Within HSE06, VSnGe2 in P-4m2 (at the lattice parameters of SnSiGe2) is found to have a net moment of 0.25 μB/atom.
Co3Ni4Cu3 in P3m1 (+1% biaxial strain in the (0001) plane) was studied in GGA-PBEsol, where its net moment equals 0.70 μB/atom.
Y3VO7 in C2221 was studied in r²SCAN, where its net moment equals 0.00 μB/atom.
Ni3Pd2RuFe2 in Pmm2 was studied in LDA, where its net moment equals 1.05 μB/atom.
Within PBEsol+U, sodium chromite in C2/m is found to have a net moment of 0.00 μB/atom.
sidorenkite (MnNa3CPO7) was studied in GGA-PBEsol, where its net moment equals 0.38 μB/atom.
RhCs2Cl3I3 in R3m was studied in PW91, where its net moment equals 0.10 μB/atom.
CuPdCoFe in Pmmm (+1.5% equibiaxial strain in (001)) was studied in GGA-PBEsol, where its net moment equals 1.24 μB/atom.
Within HSE06, VMoS2Te2 in P3m1 is found to have a net moment of 0.17 μB/atom.
Within PBE+U, CuZrMoO6 in P42nm is found to have a net moment of 0.11 μB/atom.
Within r²SCAN, FeLi2O3 in Cmc2_1 (+2% equibiaxial strain in (100), other strain components zero) is found to have a net moment of 0.00 μB/atom.
Within r²SCAN, CoLi3Na3O4 in P6_3mc is found to have a net moment of 0.27 μB/atom.
Within optB86b-vdW, skutterudite iron triantimonide is found to have a net moment of 0.25 μB/atom.
Within HSE06, MoWO5 in C2/m (C2/m site ordering, fraction of unlike pairs = 86%) is found to have a net moment of 0.21 μB/atom.
chromium tantalate in I4_1md (+0.8% equibiaxial strain in (110)) was studied in GGA-PBEsol, where its net moment equals 0.50 μB/atom.
Within optB88-vdW, calcium iridate in Cmcm (at p = 12 GPa) (remark: doubtful) is found to have a net moment of 0.00 μB/atom. Measurements on CaIrO3 (Cmcm) at ambient pressure find a saturation moment per atom of 0.008 μB (polycrystal, 5 K, SQUID magnetometry).